Simulation summary

HSE06 predicts that RhBr3 (P-31c) has a calculated direct band gap of 2.62 eV and a calculated E<sub>g</sub> (with SOC) of 2.57 eV.
HSE06 gives orthorhombic Cs<sub>3</sub>CrSe<sub>2</sub>S<sub>2</sub> (Fmm2, No. 42) a calculated direct band gap of 1.33 eV.
HSE06 gives monoclinic C<sub>13</sub>H<sub>16</sub>FNO (P2<sub>1</sub>, No. 4) a calculated direct band gap of 4.78 eV and a calculated E<sub>g</sub> (with SOC) of 4.78 eV.
HSE06 predicts that trigonal SrCaVF<sub>6</sub> (strontium calcium vanadium fluoride) (P-31c, No. 163) has a calculated direct band gap of 3.41 eV.
HSE06 gives rhombohedral Mg<sub>2</sub>NbMoO<sub>6</sub> (magnesium niobium molybdenum oxide) (R3, No. 146) a calculated direct band gap of 2.56 eV.
HSE06 gives tetragonal Li<sub>2</sub>RaSe<sub>2</sub> (lithium radium selenide) (I4/mmm, No. 139) a calculated direct band gap of 2.84 eV, a calculated E<sub>g</sub> (with SOC) of 2.73 eV and a calculated smallest direct gap including spin–orbit coupling (SOC) of 2.73 eV.
r2SCAN predicts that monoclinic Cs<sub>2</sub>U<sub>4</sub>Nb<sub>4</sub>O<sub>23</sub> (cesium uranium niobium oxide) (Cm, No. 8) has a calculated direct band gap of 2.37 eV and a calculated E<sub>g</sub> (with SOC) of 2.05 eV.
HSE06 predicts that tetragonal ordered Mg<sub>0.5</sub>Zn<sub>0.5</sub>Te (I-42d, No. 122) has a calculated direct band gap of 2.79 eV, a calculated E<sub>g</sub> (with SOC) of 2.50 eV and a calculated smallest direct gap including spin–orbit coupling (SOC) of 2.50 eV.
HSE06 gives orthorhombic LuY<sub>7</sub>O<sub>12</sub> (lutetium yttrium oxide) (I2<sub>1</sub>2<sub>1</sub>2<sub>1</sub>, No. 24) a calculated direct band gap of 5.64 eV, a calculated E<sub>g</sub> (with SOC) of 5.59 eV and a calculated smallest direct gap including spin–orbit coupling (SOC) of 5.62 eV.
HSE06 predicts that cubic Na<sub>3</sub>PTe<sub>4</sub> (I-43m, No. 217) has a calculated direct band gap of 0.33 eV, a calculated E<sub>g</sub> (with SOC) of 0.34 eV and a calculated smallest direct gap including spin–orbit coupling (SOC) of 0.34 eV.
HSE06 gives rhombohedral Rb<sub>2</sub>KAl<sub>3</sub>F<sub>12</sub> (rubidium potassium aluminum fluoride) (R-3m, No. 166) a calculated direct band gap of 9.28 eV and a calculated E<sub>g</sub> (with SOC) of 9.22 eV.
GW (G0W0@r²SCAN) predicts that orthorhombic BaMg<sub>2</sub>O<sub>3</sub> (barium magnesium oxide) (Immm, No. 71) has a calculated direct band gap of 5.85 eV, a quasiparticle renormalization factor Z at the VBM of 0.78, a Z<sub>CBM</sub> of 0.85, a calculated E<sub>g</sub> (with SOC) of 5.63 eV and a calculated smallest direct gap including spin–orbit coupling (SOC) of 5.85 eV.
HSE06 gives TlFe(PO4)2 (I-4m2) a calculated direct band gap of 3.37 eV and a calculated E<sub>g</sub> (with SOC) of 3.37 eV.
r²SCAN+rVV10 predicts that monoclinic Rb<sub>2</sub>KInCl<sub>4</sub> (rubidium potassium indium chloride) (P2/m, No. 10) has a calculated direct band gap of 3.66 eV.
In the lab, GdBiV2O8 (alloy, I41/amd) shows a band gap of 2.6 eV (diffuse reflectance). HSE06 predicts that tetragonal GdBiV<sub>2</sub>O<sub>8</sub> (gadolinium bismuth vanadium oxide) (I-4m2, No. 119) has a calculated direct band gap of 4.47 eV and a calculated E<sub>g</sub> (with SOC) of 4.08 eV.
HSE06 gives tetragonal K<sub>2</sub>TlAlO<sub>4</sub> (potassium thallium aluminum oxide) (I-4, No. 82) a calculated direct band gap of 3.56 eV, a calculated E<sub>g</sub> (with SOC) of 3.34 eV and a calculated smallest direct gap including spin–orbit coupling (SOC) of 3.56 eV.
HSE06 gives EuB2O4Cl (P-1) a calculated direct band gap of 1.73 eV.
HSE06 gives CuSe2O5 (C2/c) a calculated direct band gap of 3.71 eV.
HSE06 predicts that monoclinic SrCa<sub>2</sub>ZnF<sub>8</sub> (strontium calcium zinc fluoride) (P2/m, No. 10) has a calculated direct band gap of 7.86 eV and a calculated E<sub>g</sub> (with SOC) of 7.75 eV.
HSE06 predicts that 1,4-dichlorobenzene (C<sub>6</sub>H<sub>4</sub>Cl<sub>2</sub>) (P2<sub>1</sub>/c, No. 14) has a calculated direct band gap of 5.04 eV and a calculated E<sub>g</sub> (with SOC) of 4.90 eV.
HSE06 predicts that monoclinic Ti<sub>3</sub>Se<sub>4</sub> (titanium selenide) (C2/m, No. 12) has a calculated direct band gap of 0.50 eV.
HSE06 predicts that rhombohedral ordered SnTe<sub>0.8</sub>S<sub>0.2</sub> (R3m, No. 160) has a calculated direct band gap of 0.18 eV and a calculated E<sub>g</sub> (with SOC) of 0.00 eV.
r2SCAN gives monoclinic Li<sub>2</sub>CrTi<sub>2</sub>S<sub>6</sub> (lithium chromium titanium sulfide) (C2/m, No. 12) a calculated direct band gap of 0.24 eV.
r²SCAN+rVV10 gives tetragonal Ba<sub>8</sub>As<sub>4</sub>OF<sub>2</sub> (I4/mmm, No. 139) a calculated direct band gap of 0.71 eV.